Simulation summary

[DFT-r2SCAN] YVN2 in R-3m: calculated electronic band gap = 0.00 eV
[SOGGA] Ga4PAs3 in P-43m: calculated electronic band gap = 0.87 eV; vs expt.: Ga4PAs3 (alloy, F-43m): band gap 1.72 eV (film, photoluminescence)
[DFT-HSE06] Ag2Mg2Ca in I4/mmm, under biaxial strain of +2% in the (100) plane: calculated electronic band gap = 0.00 eV
[AM05] Ta2BiInO8 in P-1, +1.6% biaxial strain in (001), no Poisson relaxation: calculated electronic band gap = 3.03 eV
[DFT-HSE06] Sn2Cd2S3Te in Amm2, with the lattice vectors of Pb2Sn2S3Te: calculated electronic band gap = 0.00 eV
[MN15-L] Ni6CuNb in Cmmm, under biaxial strain of -2% in the (001) plane: calculated electronic band gap = 0.00 eV
[DFT-HSE06] FeRbSe2 in C2/c: calculated electronic band gap = 2.15 eV
[DFT-PBEsol] Al7AgLa2 in P-4m2: calculated electronic band gap = 0.00 eV
[r²SCAN+D3(BJ)] Al3GaGeSb2Te in Cm: calculated electronic band gap = 1.02 eV
[HISS] CaSrBaS3 in C2/m: calculated electronic band gap = 3.64 eV
[AM05] Hf2SnSiO8 in Cmmm: calculated electronic band gap = 1.88 eV
[DFT-r2SCAN] NaNbSe3 in R-3: calculated electronic band gap = 1.15 eV
[DFT-HSE06] TaGe in Fdd2: calculated electronic band gap = 0.00 eV
[LDA (VWN)] SnIr7 in Fm-3m: calculated electronic band gap = 0.00 eV
[GW (G₀W₀@r²SCAN)] Cd3Pb2STe4 in R3m: calculated electronic band gap = 1.64 eV
[LDA+U] FeGeF6 in R-3 (remark: doubtful: the run may have ended in a false, metastable or unconverged electronic or spin state): calculated electronic band gap = 0.00 eV